Calculated properties

AgCuBa4O8 (space group Cmmm)
functional: DFT-HSE06
remark: doubtful: it includes the strain energy of another functional's geometry
ΔE_f: -1.58 eV atom⁻¹

ordered Mo0.5W0.5RuNi2Si5 (space group C2)
functional: optB88-vdW
density of electronic states g(E) within roughly 0.4 eV on either side of the Fermi level: 0.383 states/eV per atom

c-HfO2
functional: DFT-r2SCAN
G_H: 122.9 GPa
E_Hill: 320.2 GPa
elastic stiffness c11: 599.1 GPa
elastic stiffness c12: 106.9 GPa
elastic stiffness c44: 74.10 GPa
measured: HfO2 (P21/c): shear modulus 109.2 GPa (powder, sonic resonance at room temperature); HfO2 (phase not stated): Young's modulus 220 GPa

Pt2HfP2 (space group P-3m1)
functional: PET-OMat-S (machine-learned potential)
ΔE_f: -0.74 eV atom⁻¹

SrZrO3 (space group Cmcm), at 7.5 GPa
functional: DFT-r2SCAN
V/N: 13.4 Å^3/atom
measured: SrZrO3 (Pnma) at ambient pressure: volume 13.79 Å³/atom (diffraction)

KTlO (space group C2/m)
functional: vdW-DF
V/N: 25.7 Å^3/atom
measured: volume 23.41 Å³/atom (diffraction)

Al2InP3 (space group Imm2), lattice parameters set to InAl2As3 values
functional: DFT-r2SCAN
mean nearest-neighbour (NN) spacing: 2.476 Å
mean P-site bond distance (CN = 4): 2.519 Å

GaSc2Sb (space group Cmcm), -3.6% strain along [001], no Poisson relaxation
functional: HSEsol
calculated bandgap energy: 0.00 eV

Sb4S3 (space group R-3m), under biaxial strain of -1% in the (0001) plane
functional: HSEsol
calculated bandgap energy: 0.00 eV

B19 IrW, +2.4% strain along [001], no Poisson relaxation
functional: OFR2
remark: doubtful
Fermi-surface average of v_F: 5.138 10⁵ m/s

NbV4Ti (space group F-43m)
functional: PET-OMat-S (machine-learned potential)
V/N: 15.1 Å^3/atom

ZrIrAl (space group P-62m), on the lattice of ZrIrSn
functional: DFT-r2SCAN
density of electronic states g(E) within roughly 0.2 eV on either side of the Fermi level: 0.607 states/eV per atom

MgNa2Cl2Br2 (space group Cmmm)
functional: SevenNet-0+D3(BJ) (machine-learned potential)
ΔE_f: -1.90 eV atom⁻¹

FeYSrBaO6 (space group F-43m)
functional: MACE-MPA-0 (machine-learned potential)
incompressibility: 110 GPa

IrCe2Ge (space group P21/m)
functional: DFT-PBEsol
V/N: 22.6 Å^3/atom

InCuSTe (space group R3m)
functional: rSCAN
ΔE_f: -0.40 eV atom⁻¹

BeHg3STe3 (space group R3m)
functional: DFT-r2SCAN
minimum optical phonon frequency ω_min at the Γ point (imaginary modes negative): 14.72 cm^-1

ordered Al0.75Ga0.25O (space group C2), under biaxial strain of +1% in the (001) plane
functional: DFT-HSE06
strong-absorption onset (α = 10 μm⁻¹): 3.759 eV
reflectance at 589 nm: 11.02 %
RI at 589 nm: 1.994
k (589 nm): 0.000
RI at 193 nm: 1.780
k (193 nm): 0.643

ordered Cd0.6Mg0.4S0.2Te0.8 (space group Cm)
functional: DFT-r2SCAN
ΔE_f: -0.82 eV atom⁻¹

wolframite-type VFeO4 (space group P2/c)
functional: DFT-HSE06
maximum local spin moment: 4.195 μB
measured: VFeO4 (P-1): ordered moment 4.51 μB (for Fe, the largest of three sites, along the ellipse's major axis, at 2 K, by neutron diffraction)

HgF (space group I4/mmm)
functional: vdW-DF-cx
minimum optical phonon frequency ω_min at the Γ point (imaginary modes negative): 43.16 cm^-1

Mo3TiS2Se6 (space group P3m1)
functional: r²SCAN+D3(BJ)
density of electronic states g(E) within roughly 0.4 eV on either side of the Fermi level: 0.129 states/eV per atom

Ag3PS4 (space group Pmn21), +4.5% [001]/[010] shear strain
functional: rSCAN
calculated E_g^dir: 1.464 eV
measured: unstrained Ag3PS4 (Pmn21): band gap 2.43 eV (powder, diffuse reflectance)

Pt3SnS3Se5 (space group Pm), under biaxial strain of +1% in the (001) plane
functional: r²SCAN+D3(BJ)
maximum distance from Pt to its first-shell neighbors: 2.531 Å
lattice strain perpendicular to the (001) planes: -1.766 %